{"compound": "MoSSe7W3", "space_group": "P3m1, No. 156", "system": "Se_W⁰ (site 1 of 3), 36-site supercell, all Δμ = 0 relative to the elemental phases", "method": "PET-OMat-S (machine-learned potential)", "remark": "doubtful: it includes the strain energy of another functional's geometry", "ΔEf [eV]": 4.82}
{"compound": "C", "space_group": "R-3m, No. 166", "system": "ultrathin sheet, 2-layer", "method": "rev-vdW-DF2", "cleavage energy Ecl [J m-2]": 0.37}
{"compound": "Mg4N8Si3Sn", "space_group": "P3m1, No. 156", "method": "r²SCAN", "V/N [Å³ per atom]": 11.5}
{"compound": "GaInPSb", "space_group": "P3m1, No. 156", "system": "Pb_Ga, 1 in every 9, with +2% equibiaxial strain parallel to (0001) in the ordered crystal's frame", "method": "GGA-PBE", "average DOS within approximately ±0.4 eV of the Fermi level [states/eV per atom]": 0.201}
{"compound": "Co4Hf5Ni", "space_group": "P4/mmm, No. 123", "method": "GGA-PBEsol", "remark": "doubtful", "maximum local spin moment [Bohr magnetons]": 0.683}
{"compound": "ZrSn3AsTe7", "space_group": "Cm", "system": "close pair", "method": "r²SCAN", "remark": "doubtful: the cells may differ in a second way, such as a distortion that only some of them made, so their differences needn't come from the stated change", "average DOS within approximately ±0.4 eV of the Fermi level [states/eV per atom]": 0.209}
{"compound": "delta-GaSe", "method": "HSE06+D3(BJ)", "calculated band gap [eV]": 1.67, "lab value": "GaSe (P63mc): band gap = 2.3 eV (film, 3 layers, 77 K, scanning tunnelling spectroscopy)"}
{"compound": "Cd2ZnSSe2", "space_group": "I-4m2", "system": "(100) surface, 10.5 Å film", "method": "GGA-PBE", "ionisation energy [eV]": 5.70}